Computed values

AM05 predicts that ordered Si0.25Ge0.75C in P-43m, No. 215 (+2% [001] uniaxial strain, lateral dimensions fixed) has an electron band mass of 0.39 m₀.
PET-MAD-S 1.6 (machine-learned potential) gives half-Heusler CuMgSb in F-43m, No. 216 (+1.5% biaxial strain in (001), no Poisson relaxation) a lowest optical phonon frequency at Γ (imaginary shown as negative) of 152.7 1/cm.
GGA-PBE gives Sn2Fe3Mn3 in P-6m2, No. 187 a net magnetization of 1.38 Bohr magnetons per atom.
GFN1-xTB (tight binding) predicts that zinc-blende BP in F-43m (+2.4% biaxial strain in the (001) plane) has an average volume per atom of 12.4 Å³ per atom. Measurements on unstrained BP (F-43m) find a volume of 11.77 Å³/atom (diffraction).
GGA-PBEsol gives a freestanding sheet of ordered W0.5Mo0.5S2 (uniaxially strained in-plane by +1.5%, normal to a shortest lattice vector) a CBM depth below vacuum of 4.09 eV.
r²SCAN predicts that ordered InP0.5Sb0.5 in P3m1, No. 156 (P3m1-type order, 25% pairs of dissimilar atoms) has a lattice parameter a of 4.395 Å, a lattice parameter c of 14.50 Å, a mass per unit volume of 5.235 g/cm³ and a mean nearest-neighbour (NN) spacing of 2.653 Å.
PET-OMat-S (machine-learned potential) predicts that ordered ScHf2.5Zr0.5N in Amm2, No. 38 (-1.5% (100) biaxial strain) has a strain energy E_s of 5.781 meV per atom and an average in-plane normal stress (+ tensile, − compressive) of -3.425 GPa.
PBE+D3(BJ) predicts that ordered Hf0.5Ti0.5S2 in P-3m1, No. 164 has a B_0 of 41 GPa.
PET-OMat-S (machine-learned potential) gives NiCoHfSi2 in F222, No. 22 (F222-type ordering) a Hill-averaged shear modulus G_H of 78.39 GPa, a Hill-averaged Young's modulus of 205.2 GPa, a Γ-point frequency of the computational cell's topmost phonon branch of 504.4 1/cm and an energy difference ΔE with respect to the I-4m2 ordered configuration of -3.541 meV per atom.
r²SCAN predicts that GaAlNAs in Cm, No. 8 has an avg. NN distance at the N site (4 neighbors) of 2.071 Å.
BLYP predicts that HfGeZrTiO8 in I-4 has a computed energy band gap of 3.26 eV.
GGA-PBEsol predicts that VTiTaHfSi8 in Cm, No. 8 (uniaxial strain ∥ [010]: +2%) has a DOS within ~0.4 eV of E_F of 0.468 states/eV per atom, a strain energy E_s of 3.475 meV per atom and a uniaxial stress (tension positive) of 3.752 GPa.
PBE+D4 predicts that ordered In0.5GaAl0.5O3 in Cm, No. 8 (+0.8% (001) biaxial strain) (remark: doubtful) has a directionally averaged hole effective mass (harmonic mean) of 6.311 m₀.
GGA-PBE predicts that K4OI2 in I4/mmm, No. 139 (+2% (100) biaxial strain) has a lattice parameter c of 18.09 Å, a mass per unit volume of 2.694 g/cm³, a mean nearest-neighbour (NN) spacing of 2.963 Å, a minimum first-shell distance around I of 3.753 Å, a largest I–ligand distance in the first coordination shell of 3.812 Å and a perpendicular strain ε_⊥ along the (100) normal of -0.856 %.
GGA-PBEsol predicts that Ga-I has a DOS within ~0.2 eV of E_F of 0.215 states/eV per atom.
GGA-PBEsol gives GaIn2As3 in Imm2, No. 44 an average volume per atom of 26.3 Å³ per atom.
HSE06@PBE gives ordered Ge0.25Si0.75O2 in C2, No. 5 (uniaxial strain ∥ [010]: -2.4%) a computed minimum direct band gap of 6.755 eV.
HSE06@PBE predicts that anti-Ruddlesden-Popper Ba4Sb2O in I4/mmm has a computed energy band gap of 1.16 eV.
DFT-LDA gives Bi2STe2 in R3m, No. 160 (1.5 GPa) an average volume per atom of 29.0 Å³ per atom. In the lab, Bi2STe2 (R-3m) at ambient pressure shows a volume of 32.29 Å³/atom (diffraction).
GGA-PBE gives a freestanding sheet of SnSeTe (remark: doubtful) a workfunction of 5.15 eV.
PET-OMat-S (machine-learned potential) gives BiSi2NbO8 in I-4m2, No. 119 (uniaxial strain ∥ [001]: +1.5%) a strain energy E_s of 2.745 meV per atom and a uniaxial stress (tension positive) of 4.867 GPa.
CHGNet 0.3.0 (machine-learned potential) gives ReTe2 in Pa-3, No. 205 an average volume per atom of 23.6 Å³ per atom.
PET-OMat-S (machine-learned potential) gives CoMnB2 in I-4m2, No. 119 an average volume per atom of 8.0 Å³ per atom.
GGA-PBEsol predicts that CaB6 in Pm-3m has a lattice parameter a of 4.130 Å, a mass per unit volume of 2.474 g/cm³ and a mean nearest-neighbour (NN) spacing of 1.860 Å. Measurements on it find a = 4.15 Å (CaB6 type (D21)) and a density of 2.43 g/cm³ (288 K).
PET-OMat-S (machine-learned potential) predicts that CoMn in Pm-3m, No. 221 (+3% biaxial strain in (111), no Poisson relaxation) has a strain energy E_s of 26.32 meV per atom and an average in-plane normal stress (+ tensile, − compressive) of 12.45 GPa.
GGA-PBEsol gives AgNi in R-3m, No. 166 (uniaxial strain ∥ [0001]: +1%) (remark: without LO-TO splitting) a top zone-centre optical mode of 241 1/cm.
TPSS gives ordered Ge0.125Si0.875C in Pm, No. 6 a directionally averaged hole effective mass (harmonic mean) of 0.667 m₀.
r²SCAN gives NbCrO4 in I-4m2, No. 119 (+0.5% (110) biaxial strain) a perpendicular strain ε_⊥ along the (110) normal of -0.512 %.
LDA (VWN) predicts that ScInPI in P4mm, No. 99 has a DOS within ~0.2 eV of E_F of 0.106 states/eV per atom.
LAK predicts that CuNi in P-6m2, No. 187 (remark: doubtful: it includes the strain energy of another functional's geometry) has a formation energy per atom of 0.13 eV per atom.
GGA-PBE gives SiGeN2O in P2_1, No. 4 (-1% (100) biaxial strain) (remark: doubtful) a directionally averaged hole effective mass (harmonic mean) of 1.871 m₀.
rev-vdW-DF2 predicts that Hf5S6Se4 in Cm (-2% biaxial strain in the (001) plane) (remark: doubtful) has an electron band mass of 0.43 m₀.